First-principles data

1. In2SeS (P3m1), two-dimensional (2D) nanosheet, layer count 4: HSE06@PBE calculated energy band gap 1.42 eV
2. SiO2, (110) film, about 12 Å thick: HSE06 hybrid DFT calculated energy band gap 5.82 eV
3. barium antimonate (P-31m): HSE06@PBE calculated energy band gap 4.47 eV
4. γ-InSe (R3m): DFT-LDA calculated energy band gap 0.20 eV [lab value: band gap = 1.25 eV (γ, single crystal, 298 K, PL peak energy, exfoliated multilayer flake about 20 nm thick, photoluminescence)]
5. SnSb2Te4 (R-3m): TPSS calculated energy band gap 0.31 eV
6. ZrTiCS (R3m), (11-20) surface, 10.0 Å film: RPBE calculated energy band gap 0.00 eV
7. PbSnSTe (R3m), (11-20) face, d_slab = 8.6 Å: DFT-LDA calculated energy band gap 0.76 eV
8. titanium dioxide, slab model of the (110) surface, thickness of about 13 Å, with substitution of the outermost O by Se: DFT-LDA calculated energy band gap 0.00 eV
9. fcc ruthenium: LDA (VWN) calculated energy band gap 0.00 eV [lab value: Ru (P63/mmc): band gap = 0 eV (a metal, no gap)]
10. cadmium zinc sulfide CdZnS2 (R3m), (11-20) face, d_slab = 8.0 Å: PBE0@PBE calculated energy band gap 3.67 eV
11. zirconium vanadium phosphide ZrVP (Pnma): revPBE calculated energy band gap 0.00 eV
12. L12 PtNi3, (111) face, d_slab = 10.6 Å: DFT-LDA calculated energy band gap 0.00 eV
13. Hf2V2S3Se5, two-dimensional (2D) nanosheet: DFT-LDA calculated energy band gap 0.00 eV
14. berndtite (tin disulfide) (P-3m1), two-dimensional (2D) nanosheet, 1 layer thick: HSEsol calculated energy band gap 2.35 eV [lab value: SnS2 (P-3m1): band gap = 2.27 eV (monolayer)]
15. indium aluminum gallium oxide InAl2GaO6 (R3): HSE06 hybrid DFT calculated energy band gap 4.69 eV
16. reidite (ZrSiO4) (I41/a), (001) surface, 5.2 Å film: HSE06@PBE calculated energy band gap 6.29 eV [lab value: bulk ZrSiO4 (I41/amd): band gap = 7.1 eV (estimate from synchrotron-excited luminescence spectra)]
17. Cd2HgSTe2 (Imm2): rSCAN calculated energy band gap 0.44 eV
18. Mn2SSe (P3m1), (11-20) surface, 6.0 Å film: DFT (PBEsol) (remark: not the ground state) calculated energy band gap 0.00 eV
19. GeSiO4 (Cmmm), (010) face, d_slab = 9.2 Å: DFT (PBE) calculated energy band gap 2.07 eV
20. BiSbTe3 (P2_1/m), two-dimensional (2D) nanosheet, layer count 2: PBEsol+D3(BJ) calculated energy band gap 0.49 eV
21. Al2PAs (P3m1), (11-20) face, d_slab = 4.0 Å: DFT-LDA calculated energy band gap 2.05 eV
22. In8N2SbPAs4 (P1): DFT (PBE) calculated energy band gap 0.00 eV
23. TiSiN2O (Cc), (010) surface, 5.8 Å film: HSEsol calculated energy band gap 3.21 eV
24. Sb4Se3Te3 (Pm), two-dimensional (2D) nanosheet, layer count 2: HSE06@PBE calculated energy band gap 0.63 eV [lab value: bulk Sb2Se1.5Te1.5 (alloy): optical gap = 0.09 eV (optical properties)]